First-principles data

1. Co3CuN (Pm-3m, cubic): PBEsol+DMFT largest long-lived d-shell local moment in the paramagnetic state 0.869 μB, max. instantaneous d moment 1.603 μB
2. AgAuSnS2Te (Cc, monoclinic): DFT-HSE06 (remark: doubtful: it includes the strain energy of another functional's geometry) ΔH_mix relative to Ag2SnS2Te (Cmc21) and Au2SnS2Te (Cmc21) 9.967 meV atom⁻¹
3. Pb2RuBiO6 (P21/c), (001) surface, 12.5 Å film: DFT-PBEsol (remark: not the ground state) magnetic moment per atom 0.27 μB per atom
4. LaNbO4 (lanthanum orthoniobate) (I41/a, tetragonal), (101) surface, 4.9 Å film: HSE12s theoretical lowest direct bandgap 5.968 eV; vs experimental value: LaNbO4 (C2/c): optical gap = 4.35 eV (from a fit that allows for excitons, at an unstated temperature, by diffuse reflectance, on a powder)
5. HfPt4S4Se6 (Cm), sheet, 2 layers: optB88-vdW theoretical energy band gap 0.52 eV
6. BaFeTeO6 (11-20) surface (P312, trigonal), 10.2 Å film: DFT-HSE06 theoretical energy band gap 2.03 eV
7. Co4CuSe8 (001) surface (F-43m, cubic), 14.6 Å film: vdW-DF3-opt2 work function Φ 5.46 eV
8. ZrS3 (zirconium trisulphide) (P21/m, monoclinic), lead replacing zirconium (Pb_Zr), 1 in 8: HSE06+D3(BJ) theoretical ε(lowest unoccupied) − ε(highest occupied) 0.853 eV, net spin magnetisation per cell 2 μB, largest local spin magnetic moment μ_spin 0.252 μB
9. WPd5Cu4 (P4/mmm): SG4 DOS near EF (about ±0.2 eV) 0.647 states/eV per atom
10. TiPt3Te8 (P-3m1), Rh substituting for Pt (site 1 of 2), 1 in 12: optB88-vdW (remark: doubtful: it includes the strain energy of another functional's geometry) substitution energy E_sub -0.09 eV
11. MgZnSn (Cmc21, orthorhombic), cadmium replacing zinc (Cd_Zn), 1 in 8: DFT-HSE06 substitution energy E_sub 0.19 eV
12. Cs2LiCrBr6 (10-10) surface (P-3m1, trigonal), 12.9 Å film: DFT-r2SCAN magnetic moment per atom 0.30 μB per atom
13. RbGdTe4 (100) surface (P4/nbm, tetragonal), 13.5 Å film: HSEsol theoretical energy band gap 1.39 eV
14. YWO4 (010) surface (Cmmm, orthorhombic), 3.4 Å film: DFT (LDA) DOS near EF (about ±0.2 eV) 0.588 states/eV per atom
15. RbKCl2 (Fm-3m, cubic): PBEsol+D3 directionally averaged hole effective mass (harmonic mean) 1.971 m₀
16. Mn2Fe5 (P-1, triclinic): GAM magnetic moment per atom 2.99 μB per atom
17. Sn5CdSe6 (C2/m, monoclinic): DFT-PBEsol mean atomic volume 25.6 Å³ per atom
18. NbTe4 (C2/c), Rh substituting for Nb, 1 in 8: DFT-HSE06 (remark: doubtful) theoretical largest energy gap near the Fermi level 0.391 eV, theoretical ε(lowest unoccupied) − ε(highest occupied) 0.391 eV; vs experimental value: undoped NbTe4 (P4/mcc): band gap = 0 eV (metallic, no gap)
19. Ir2Ga9 (Pc), Ge substituting for Ga (site 4 of 9), 1 in 36: DFT-PBEsol substitution energy E_sub 0.24 eV
20. Li2AlGaSe4 (Pc): DFT-PBEsol mean atomic volume 23.2 Å³ per atom
21. DyAgSb2 (P4/nmm): PBEsol+SOC magnetic moment per atom 1.15 μB per atom; vs experimental value: saturation moment per atom = 2.525 μB (in a saturating field, in the basal plane, 2 K, magnetisation)
22. Sc4Zn3Al (11-20) surface (R-3m, rhombohedral), 7.0 Å film: DFT-HSE06 work function Φ 4.01 eV
23. Ba2MgAg3Zn4 (P-4m2, tetragonal), neutral silver vacancy (V_Ag) (4-fold site), 30-atom cell: DFT (LDA) DOS near EF (about ±0.4 eV) 0.562 states/eV per atom
24. MgAl10O16 (R3m), H substituting for O (site 1 of 8), 1 in 16: HLE17 theoretical largest energy gap near the Fermi level 2.963 eV, theoretical ε(lowest unoccupied) − ε(highest occupied) 1.961 eV
25. MoCo2Pt (100) surface (I-4m2, tetragonal), 7.3 Å film: DFT-PBEsol surface formation energy 3.04 J m⁻²
26. CoAgAl2 (Fm-3m): DFT-PBEsol bulk modulus K 148 GPa
27. TiNi2Si6 (P-3m1, trigonal): DFT-PBEsol lowest optical phonon frequency at Γ (imaginary shown as negative) 108.5 cm^-1
28. CaFeNiSi2 (100) surface (I-4m2, tetragonal), 11.6 Å film: PET-OMat-S (machine-learned potential) surface formation energy 1.58 J m⁻²
29. CsSbF4 (cesium tetrafluoroantimonate) (C2, monoclinic): DFT-HSE06 theoretical lowest direct bandgap 5.709 eV
30. MgSc3S (Pm-3m, cubic), selenium replacing sulfur (Se_S), 25% Se: DFT-r2SCAN DOS near EF (about ±0.4 eV) 0.772 states/eV per atom
31. RuRhPt2Al4 (P4mm): DFT-r2SCAN DOS near EF (about ±0.4 eV) 0.264 states/eV per atom
32. BeZnSiGeAs4 (C2, monoclinic): DFT-r2SCAN mean atomic volume 20.7 Å³ per atom